Simulation summary

compound  symmetry  system  functional  remark  result  experimental value
F6MoNaTl2  Fm-3m, no. 225  indium-on-thallium substitution, 1 in 6  r2SCAN meta-GGA  -  calculated widest gap in the density of states around E_F 1.690 eV; calculated highest occupied to lowest unoccupied eigenvalue gap 1.690 eV  -
Al2GaInSb4  Amm2, no. 38  germanium-on-gallium substitution (site 2 of 2), 1 in 4  TASK  -  calculated widest gap in the density of states around E_F 0.541 eV; calculated highest occupied to lowest unoccupied eigenvalue gap 0.000 eV  -
AgIn5Te8  P-42m  I substituting for Te (next to 1 Ag and 2 In), 1 in 16  r2SCAN meta-GGA  -  calculated widest gap in the density of states around E_F 0.577 eV; calculated highest occupied to lowest unoccupied eigenvalue gap 0.000 eV  undoped AgIn5Te8 (P-42m): band gap 1.11 eV (optical)
LiNaO2Zn  P3m1, no. 156  -  HSE06 hybrid DFT  -  calculated widest gap in the density of states around E_F 3.410 eV; calculated highest occupied to lowest unoccupied eigenvalue gap 3.410 eV  -
InMgRhZr  F-43m, no. 216  -  HSE12s  -  calculated widest gap in the density of states around E_F 0.610 eV; calculated highest occupied to lowest unoccupied eigenvalue gap 0.610 eV  -
SnSi15  Pmm2  As substituting for Si (site 2 of 11), 1 in 30  OFR2  -  calculated widest gap in the density of states around E_F 0.224 eV; calculated highest occupied to lowest unoccupied eigenvalue gap 0.000 eV  -
Sn3Ge4Se2Te5  Cm  neutral Ge vacancy (site 1 of 4), 42-atom cell  HSE06 hybrid DFT  -  calculated widest gap in the density of states around E_F 0.573 eV; calculated highest occupied to lowest unoccupied eigenvalue gap 0.000 eV  -
BaO3Zr  I4/mcm, no. 140  silicon-on-oxygen substitution (4-fold site), 1 in 24  WC  -  calculated widest gap in the density of states around E_F 1.309 eV; calculated highest occupied to lowest unoccupied eigenvalue gap 0.463 eV  undoped BaO3Zr (Pm-3m): band gap 4.97 eV (powder, 295 K, diffuse reflectance)
Mg2CdZnTe4  I-42m  neutral Zn vacancy, 32-atom cell  HSE06 hybrid DFT  doubtful: the k-mesh, or the interpolation on it, may be too coarse  calculated widest gap in the density of states around E_F 1.818 eV; M_tot per cell 2 μ_B; largest local spin magnetic moment μ_spin 0.303 μ_B  -
MgAuF5  P-1  neutral F vacancy (site 1 of 3), 28-atom cell  DSH  doubtful  calculated widest gap in the density of states around E_F 5.020 eV  -
Na3POS3  Cmc21  neutral O interstitial, 32-atom cell  evGW@r2SCAN  -  calculated widest gap in the density of states around E_F 5.789 eV; calculated highest occupied to lowest unoccupied eigenvalue gap 5.789 eV  -
CoC4N2H8O4  C2/m, no. 12  -  r2SCAN meta-GGA  -  calculated widest gap in the density of states around E_F 1.463 eV; calculated highest occupied to lowest unoccupied eigenvalue gap 1.463 eV  -
O4Sn2Ti  P4_2/mbc, no. 135  -  HSE06 hybrid DFT  -  calculated widest gap in the density of states around E_F 1.960 eV; calculated highest occupied to lowest unoccupied eigenvalue gap 1.960 eV  band gap 1.5 eV (powder, surface photovoltage spectroscopy)
Cs2Cu3SnF12  R-3m  neutral Cu vacancy, 36-atom cell  HSE06 hybrid DFT  not the ground state; doubtful: the moment doesn't fit the electron count, so bands are partly filled on this k-mesh  calculated widest gap in the density of states around E_F 0.381 eV; calculated highest occupied to lowest unoccupied eigenvalue gap 0.000 eV; M_tot per cell 3.5 μ_B; largest local spin magnetic moment μ_spin 0.882 μ_B  -
ordered Sn0.1875Si0.8125  Cm, no. 8  -  HSE06 hybrid DFT  -  calculated widest gap in the density of states around E_F 0.721 eV; calculated highest occupied to lowest unoccupied eigenvalue gap 0.721 eV  -
GeO8Zr3  I-42m, no. 121  molybdenum-on-zirconium substitution (8-fold site), 1 in 6  DFT (PBEsol)  doubtful  calculated widest gap in the density of states around E_F 1.539 eV  -